According to MACE-MPA-0 (machine-learned potential), CsLiTa2O6 (Pmm2) (remark: doubtful: it relaxed to a cell whose proportions differ from the given one's by over 8%) has an atomic volume of 20.1 A^3/atom.

At the GGA-PBEsol level, RuNi3Si8 (Cmmm) shows an atomic volume of 13.5 A^3/atom.

According to GGA-PBEsol, HfTi2RuO8 (Pm) (remark: doubtful) has an atomic volume of 10.9 A^3/atom.

At the GGA-PBEsol level, pyrite-type RuO2 shows an atomic volume of 9.3 A^3/atom. In the lab, RuO2 (P42/mnm) shows a volume of 10.45 Å³/atom (diffraction).

At the GGA-PBEsol level, Sn2CSi (P3m1) (+2.4% uniaxial strain along [0001]) shows an atomic volume of 21.5 A^3/atom.

According to SCAN, rock-salt SnTe (Fm-3m) has an atomic volume of 31.7 A^3/atom. Experiment gives SnTe (Fm-3m) a volume of 31.55 Å³/atom (diffraction).

According to GGA-PBE, BaAg3Ga4 (P4/mmm) has an atomic volume of 22.9 A^3/atom.

At the MACE-MPA-0 (machine-learned potential) level, Ga5Al2SbAs6 (R3m) shows an atomic volume of 24.5 A^3/atom.

At the SevenNet-l3i5 (machine-learned potential) level, SrAuBi (P63/mmc) shows an atomic volume of 31.1 A^3/atom. As measured, SrAuBi (P63/mmc) has a volume of 28.80 Å³/atom (diffraction).

At the GGA-PBEsol level, CoPdNi2Si8 (Cm) shows an atomic volume of 13.5 A^3/atom.

At the PET-OMat-S (machine-learned potential) level, Ta (Im-3m) shows an atomic volume of 18.2 A^3/atom. In the lab, Ta (Im-3m) shows a volume of 18.01 Å³/atom (diffraction).

According to vdW-DF-C09, MgZnO2 (P3m1) (-1.5% uniaxial strain along [0001]) has an atomic volume of 11.9 A^3/atom.

According to MACE-MPA-0 (machine-learned potential), ZnSc2TiO6 (R3) has an atomic volume of 11.4 A^3/atom.

According to GGA-PBE, D019 Ti3Al (-0.75% biaxial strain in the (0001) plane) has an atomic volume of 16.5 A^3/atom. Experiment gives unstrained Ti3Al (P63/mmc) a volume of 16.72 Å³/atom (300 K, diffraction).

According to GGA-PBE, Mo3NiB3 (Cmcm) has an atomic volume of 10.3 A^3/atom.

According to PBE+U, Na2Mn2TeO6 (C2/m) has an atomic volume of 13.3 A^3/atom.